Within DFT (PBE), neutral antisite Si on the Ge sublattice (SiGe) (site 2 of 2) in GeSi2C2Sn [P3m1] (36-atom host supercell, chemical potentials taken from the elemental phases) is found to have a formation energy E_f of -0.3 eV.
Within DFT (PBE), LaPd2Al2 (100) [P4/nmm] (4.4 Å thin film) is found to have a work function Φ of 3.7 eV.
Within optB88-vdW, Fe substituting for Zn in MgCd2ZnS4 [P3m1] (1 in 4) (remark: doubtful) is found to have a cell spin magnetic moment of 4 μB.
Within r2SCAN+D3(BJ), a neutral C vacancy (VC) in ZnCdC2O6 [R-3] (40-atom host supercell, chemical potentials taken from the elemental phases) is found to have a formation energy E_f of 10.1 eV.
The (110) surface of MgAg2Al [Fm-3m] (9.2 Å film) was studied in DFT (PBE), where its mean NN distance equals 2.808 Å, its slab thickness between the outermost nuclei equals 7.276 Å and its smallest interatomic separation equals 2.778 Å.
Within r2SCAN+D3(BJ), an In dopant on a Cd site (InCd) in CdCl2 (cadmium chloride) [P-4m2] (on 1 of 8 sublattice sites) is found to have an energy of substitution of 1.1 eV.
Within PET-OMat-S (machine-learned potential), ScHf2ZrN [Cmcm] is found to have a G_H of 62.02 GPa, a modulus of elasticity (Hill average) of 156.3 GPa, a highest zone-center phonon frequency of the computed cell of 559.4 cm⁻¹, a ΔE_mix vs. Cmcm ScZr3N and Cmcm ScHf3N of -10.84 meV/atom, a Poisson's ratio (Hill) of 0.260 and an aggregate compressional wave velocity V_P of 4.615 km/s.
Within DFT (PBEsol), tetragonal Ba122 [I4/mmm] is found to have a cell parameter a of 3.917 Å and a cell length c of 12.38 Å. As measured, it has a = 3.962, c = 13.017 Å (tetragonal ThCr2Si2-type, powder, 297 K, X-ray diffraction).
Within DFT (PBE), chalcopyrite silver gallium telluride is found to have a volume per atom of 32 A^3/atom. When AgGaTe2 (I-42d) is measured, the volume is 29.51 Å³/atom (diffraction).
A neutral O vacancy (VO) (3-fold site) in SnSiO4 [Cmmm] (24-atom host supercell) was studied in DFT (PBE), where its maximum host-atom displacement Δr_max equals 0.235 Å.
Within MACE-MPA-0 (machine-learned potential), RuCoNi (010) [P21/m] (6.4 Å thin film) is found to have an E_surf of 2.5 J m⁻².
AlBAs2 (11-20) [R3m] (5.5 Å thin film) was studied in PBE0@PBE, where its calculated band gap equals 1.6 eV.
The (010) surface of TaNbWC3 [Imm2] (6.7 Å film) was studied in WC (remark: doubtful: it includes the strain energy of another functional's geometry), where its E_surf equals 1.8 J m⁻².
Within DFT (PBEsol), CuZn (11-20) [R-3m] (3.9 Å thin film) is found to have a DOS near E_F (about ±0.2 eV) of 0.423 states/eV per atom.
A neutral As vacancy (VAs) (site 2 of 3) in In4PAs3 [P3m1] (32-atom host supercell, chemical potentials taken from the elemental phases) was studied in DFT (PBE), where its formation energy E_f equals 2.3 eV.
Within PET-OMat-S (machine-learned potential), CoPd (11-20) [P-6m2] (9.3 Å thin film) is found to have an E_surf of 1.7 J m⁻².